DFT results

In the lab, SnO2 (P42/mnm) shows an ionisation energy of 8.6 eV. When rutile SnO2(100) (4.8 Å slab) is calculated with GGA-PBEsol, the IP is 8.07 eV. When Cl substituting for S (site 2 of 3) in HfSnS3Se (space group P3m1) (1 in 12) is calculated with PBE+D3(BJ), the calculated maximum gap around the Fermi energy is 0.574 eV and the calculated energy gap between occupied and unoccupied states is 0.000 eV. We ran PET-OMat-S (machine-learned potential) on a neutral I vacancy (V_I) in CdI2-type FeI2 (iodine-rich, 24 atoms/cell) (remark: doubtful: it includes the strain energy of another functional's geometry) and found that its defect formation energy is 0.53 eV. When ordered In0.4Ga0.6P(11-20) (space group R3m, No. 160) (7.9 Å slab) is calculated with DFT-LDA, the electron affinity is 4.21 eV. We ran BLYP on SiGe2N4 (space group I-42d, No. 122) and found that its ΔH_mix relative to Si3N4 (I-43d) and Ge3N4 (I-43d) is -2.279 meV per atom. Experimentally, the (10-10) surface of GaN (P63mc) has an electron affinity of 4.06 eV ((10-10) face, scanning tunnelling spectroscopy in vacuum). When GaN(10-10) (8.4 Å slab) is calculated with RPBE+D3, the electron affinity is 3.98 eV. When a two-dimensional (2D) nanosheet of VSnS2Se2 (space group Pm, No. 6) (number of layers: 1) is calculated with PET-OMat-S (machine-learned potential) (remark: doubtful: it includes the strain energy of another functional's geometry), the formation energy is -0.48 eV atom⁻¹. We ran PBE+D3(BJ) on Janus PtSSe (space group P3m1) and found that its a is 3.677 Å, its lattice parameter c is 4.709 Å, its ρ_calc is 9.220 g/cm3, its average nearest-neighbor distance ⟨dNN⟩ is 2.450 Å and its mean interlayer distance is 4.709 Å. When ordered Cd0.5Hg0.5Te(11-20) (space group R3m, No. 160) (4.7 Å slab) is calculated with GGA-PBEsol, the calculated band-gap energy is 1.58 eV. When a neutral S vacancy (V_S) (next to 6 Lu) in Lu3ScS4 (space group Pm-3m, No. 221) (32-atom simulation cell) is calculated with r2SCAN+SOC, the electronic DOS in a window of about ±0.4 eV centered on the Fermi energy is 0.481 states/eV per atom. When NbWMo(010) (space group Fmm2, No. 42) (4.5 Å slab) is calculated with GGA-PBE, the E_vac − EF is 4.65 eV. We ran GGA-PBE on Sn on the In site (Sn_In) in CuPt-type In0.5Ga0.5As (14.3% tin-substituted, +0.8% equibiaxial strain in (0001) ∥ cubic {111}) and found that its a is 4.257 Å, its lattice parameter c is 20.78 Å, its average nearest-neighbor distance at the 4-coordinate dopant site is 2.669 Å and its relative variation of the volume per atom is 0.593 %. When ordered In0.25Ga0.75P0.5As0.5 (space group Pm, No. 6) is calculated with GFN1-xTB (tight binding), the transverse wave speed cT in a polycrystalline solid is 2.585 km/s and the Debye temperature from elastic constants is 299.4 K. When a (100) thin film of AgIn (thickness t ≈ 7 Å (ordered-cell indices), Ga substitution at the outermost In sites) is calculated with GGA-PBE, the average nearest-neighbor distance ⟨dNN⟩ is 2.934 Å, the out-of-plane distance between the outermost atoms is 4.813 Å and the substituent–host NN distance in the slab is 2.998 Å. When PdNiGe(100) (space group P4/nmm, No. 129) (5.4 Å slab) is calculated with r²SCAN (remark: doubtful: it includes the strain energy of another functional's geometry), the surface energy γ is 1.66 J m-2. We ran PBE+D3(BJ) on a sheet of delta-GaSe (space group P63mc) (3 layers) and found that its cleavage energy Ecl is 0.30 J m-2. In experiments on V2O3 (R-3c), the ordered moment is 1.2 μB (for V). We ran PBEsol+U on corundum V2O3 (space group R-3c, No. 167) and found that its largest local spin magnetic moment μ_spin is 1.946 μB. We ran SevenNet-0 (machine-learned potential) on the neutral Li interstitial (Li_i) in GeSi2N4 (space group I-42d, No. 122) (28-atom supercell, referenced to the pure elements) and found that its defect formation energy is 1.43 eV. In experiments on MnB2 (P6/mmm), the ordered moment is 2.6 μB (powder, for Mn, neutron diffraction). We ran GGA-PBEsol on AlB2-type MnB2 and found that its electronic DOS in a window of about ±0.4 eV centered on the Fermi energy is 0.270 states/eV per atom and its largest local spin magnetic moment μ_spin is 2.178 μB. We ran HSE06@PBE on a (10-10) thin film of ZnO (≈11-Å-thick layer) and found that its calculated band-gap energy is 2.49 eV. When Se on the S site (Se_S) (3-fold site) in Chevrel-phase Mo6SnS8 (12.5% Se substitution) is calculated with GFN1-xTB (tight binding), the electronic DOS in a window of about ±0.4 eV centered on the Fermi energy is 0.602 states/eV per atom. When BaSrTiSnO6 (space group Pmmm) is calculated with rigid-ion Morse (force field), the atomic volume is 13.1 Å3/atom. We ran RPBE on KMgAs(100) (space group P4/nmm, No. 129) (6.9 Å slab) and found that its IP is 3.18 eV. We ran GGA-PBE on the (110) surface of CuAlTe2 (space group I-42d) (4.3 Å film) and found that its electron affinity is 3.62 eV. We ran GGA-PBE on GaAs(110) (8.2 Å slab) and found that its average nearest-neighbor distance ⟨dNN⟩ is 2.470 Å, its distance between the top and bottom atomic planes of the slab is 6.615 Å and its minimum interatomic distance is 2.456 Å. When ordered HfSi0.5Sn0.5 (space group P21/m, No. 11) is calculated with GGA-PBEsol, the lowest optical-branch frequency at the BZ center (negative for an imaginary mode) is 83.40 cm⁻¹. In the lab, NaInS2 (R-3m) shows a volume of 20.76 Å³/atom (diffraction). We ran GGA-PBEsol on NaInS2 (space group R-3m, No. 166) and found that its atomic volume is 20.7 Å3/atom. We ran PBE+D3(BJ) on N on the S site (N_S) in BiSbSTe2 (space group R3m, No. 160) (1 out of 7) and found that its substitutional energy is 3.03 eV. When a two-dimensional (2D) nanosheet of ordered Sb2Se1.5Te1.5 (space group Pm, No. 6) (thickness of 2 layers) is calculated with PBE+D3(BJ) (remark: doubtful), the IP is 5.19 eV. We ran r²SCAN on a neutral O vacancy (V_O) (next to 1 Re and 1 W) in WReO6 (space group P4/mmm, No. 123) (32-atom simulation cell) and found that its electronic DOS in a window of about ±0.4 eV centered on the Fermi energy is 0.250 states/eV per atom. We ran GGA-PBE on S on the P site (S_P) in MoP (space group P3m1, No. 156) (1 out of 18) and found that its substitutional energy is 0.63 eV. We ran r²SCAN on Ta2Nb3WC6(100) (space group C2/m, No. 12) (9.4 Å slab) and found that its electronic DOS in a window of about ±0.2 eV centered on the Fermi energy is 0.346 states/eV per atom.